DFT results

## orthorhombic IrNiRhSc (#47), 193Ir Mössbauer resonance
r2SCAN results
Ir IS vs. Ir metal: 1.09 mm/s

## monoclinic BaF6Te (#12)
r2SCAN results
energy above the convex hull: 149 meV per atom
cohesive energy: 4.07 eV/atom
density ρ: 3.10 g/cm3
formation energy per atom including spin-orbit coupling: -2.863 eV/atom

## orthorhombic CoO2 (#62)
r²SCAN+U results
volume per atom: 9.6 Å3/atom
lab value: CoO2 (Cm): volume = 10.12 Å³/atom (diffraction)

## Sr2Ca3As4 (P21/c)
r²SCAN+rVV10 results
theoretical energy band gap: 0.68 eV

## C13H15FO2 (P-1)
r²SCAN with spin–orbit coupling results
magnitude of the valence-band spin splitting: 0.00 meV
spin-splitting parameter α of the valence band: 0.00 eV Å
CB spin splitting: 0.00 meV
CB spin-splitting coefficient α: 0.00 eV Å

## hexagonal AlBa2InO5 (#194)
r2SCAN results
Al 3p orbital occupancy per atom: 0.8
normalized first moment of the occupied Al 3p projected density of states about the VBM: -3.21 eV
O 2p orbital occupancy per atom: 5.2
normalized first moment of the occupied O 2p projected density of states about the VBM: -1.91 eV

## La8ZnSi2 (C2/m)
r2SCAN results
unscreened plasma frequency: 2.38 eV
Fermi-surface rms average of vF: 2.56 ×10⁵ m/s
ρ0λ product: 23.8 ×10⁻¹⁶ Ω m²
minimum plasma energy ħω_p: 2.14 eV
highest plasma frequency ωp in any direction: 2.50 eV
ρ × λ (best axis): 21.5 ×10⁻¹⁶ Ω m²

## C6H8NNaO5 (Ima2)
HSE06 results
theoretical energy band gap: 2.78 eV

## Y2PdAuAl4 (Amm2)
r2SCAN results
ΔEf: -0.80 eV/atom

## orthorhombic Ca3O6Tl2 (#55)
r2SCAN results
energy above the convex hull: 0.0 meV per atom
cohesive energy: 4.63 eV/atom
density ρ: 6.68 g/cm3
formation energy per atom including spin-orbit coupling: -2.116 eV/atom

## orthorhombic Au5Sr6 (#71)
r2SCAN results
ΔEf: -0.70 eV/atom

## cubic AgAt6Cs2In (#225)
r²SCAN+rVV10 results
Cs 5p orbital occupancy per atom: 6.0
barycentre of the filled part of the Cs 5p band referenced to the Fermi energy: -8.05 eV
Ag 4d orbital occupancy per atom: 9.9
barycentre of the filled part of the Ag 4d band referenced to the Fermi energy: -3.62 eV
In 5s orbital occupancy per atom: 1.2
barycentre of the filled part of the In 5s band referenced to the Fermi energy: -5.35 eV